DFT results

At the PET-OMat-S+D3(BJ) (machine-learned potential) level, ordered YSc₀.₅Ga₀.₅N₂ (space group R3m, #160) shows a volume per atom of 12 Å³/atom. According to PBEsol, Hf₃Mo₂WC₃N₃ (space group P31m, #157) has a volume per atom of 11 Å³/atom. At the PET-OMAD-S (machine-learned potential) level, Nb3Ir (space group Pm-3n) (+2.4% biaxial strain in the (001) plane) shows a volume per atom of 17 Å³/atom. Experiment gives unstrained Nb3Ir (Pm-3n) a volume of 16.89 Å³/atom (diffraction). At the PET-OMat-S (machine-learned potential) level, Ca₂BiBr (space group P-6m2, #187) shows a volume per atom of 34 Å³/atom. At the MACE-MPA-0 (machine-learned potential) level, In2O (space group Pn-3m) shows a volume per atom of 22 Å³/atom. At the PBE level, Ba2BiTaO6 (space group I4/m) shows a volume per atom of 16 Å³/atom. At the PET-OMAD-S (machine-learned potential) level, Au₂BiSn (space group P-6m2, #187) shows a volume per atom of 24 Å³/atom. According to SevenNet-l3i5 (machine-learned potential), TiTa₂NbCo₈ (space group P3m1, #156) has a volume per atom of 13 Å³/atom. According to PBE, LiFeAs (space group P4/nmm, #129) (alternating spin-up and spin-down (110) planes) has a volume per atom of 15 Å³/atom. Experimentally, LiFeAs (P4/nmm) has a volume of 14.94 Å³/atom (100 K, diffraction). According to PET-MAD-S 1.6 (machine-learned potential), CdZnTe2 (space group P3m1) has a volume per atom of 32 Å³/atom. At the MACE-MPA-0 (machine-learned potential) level, VFe₃N (space group P4/mmm, #123) shows a volume per atom of 11 Å³/atom. According to Stillinger-Weber (force field), Hg₇S₄Se₃ (space group R3m, #160) has a volume per atom of 26 Å³/atom. According to LDA, Mg₄P₂Se (space group P4/mmm, #123) has a volume per atom of 21 Å³/atom. At the PBEsol level, Hf₄TiC₂N₃ (space group R3m, #160) (+1.5% uniaxial deformation along [0001]) shows a volume per atom of 11 Å³/atom. According to PBEsol, Ca₂TiFeO₆ (space group P4/mmm, #123) has a volume per atom of 11 Å³/atom. According to r2SCAN, PtCu₂Al₃ (space group Fmm2, #42) has a volume per atom of 14 Å³/atom. According to PBE+U, cubic PbTiO₃ (Pmmm initial structure) has a volume per atom of 13 Å³/atom. As measured, PbTiO3 (P4mm) has a volume of 12.68 Å³/atom (298 K, diffraction). According to PBE, NdMn₄Al₈ (space group I4/mmm, #139) has a volume per atom of 16 Å³/atom. At the PBE level, Mn₂FeO₃ (space group P2/m, #10) ((001) plane strained biaxially by -2.25%) shows a volume per atom of 10 Å³/atom. At the PET-OMat-S (machine-learned potential) level, ordered In₀.₅Al₀.₅N (space group I-42d, #122) shows a volume per atom of 13 Å³/atom. According to LDA, CsKMgSe₂ (space group P-4m2, #115) (at a pressure of 3 GPa) has a volume per atom of 30 Å³/atom. At the SevenNet-0 (machine-learned potential) level, Sc₂PbTiO₆ (space group P4/mmm, #123) shows a volume per atom of 13 Å³/atom. At the MACE-MPA-0 (machine-learned potential) level, BaSnHfZrO₆ (space group R3m, #160) shows a volume per atom of 15 Å³/atom. According to vdW-DF, cubic ZrN has a volume per atom of 13 Å³/atom. As measured, it has a volume of 11.99 Å³/atom (diffraction). According to PBEsol, HfTiN2 (space group P4/mmm) (at 2.5 GPa) has a volume per atom of 10 Å³/atom. According to PBEsol, ordered Ga₀.₇₅Al₀.₂₅Sb (space group Cm, #8) (Cm site ordering, fraction of unlike pairs = 46%) has a volume per atom of 29 Å³/atom. At the r2SCAN level, K₄AgAuBi₂ (space group C2/m, #12) ((100) plane strained biaxially by -1%) shows a volume per atom of 35 Å³/atom. According to PET-MAD-S 1.6 (machine-learned potential), TeSO6 (space group R-3) (at 3 GPa) has a volume per atom of 9 Å³/atom. At the r2SCAN level, InBi (space group P63mc) shows a volume per atom of 39 Å³/atom. Measurements on InBi (P4/nmm) find a volume of 29.88 Å³/atom (diffraction). According to PBEsol, HfCd₂ (space group Fd-3m, #227) has a volume per atom of 20 Å³/atom. According to PET-OMat-S+D3(BJ) (machine-learned potential), ordered Hf₀.₅Ti₀.₅I₄ (space group P2, #3) has a volume per atom of 38 Å³/atom. At the PBEsol level, ordered Ta₀.₅Nb₀.₅Sb (space group Imm2, #44) shows a volume per atom of 21 Å³/atom.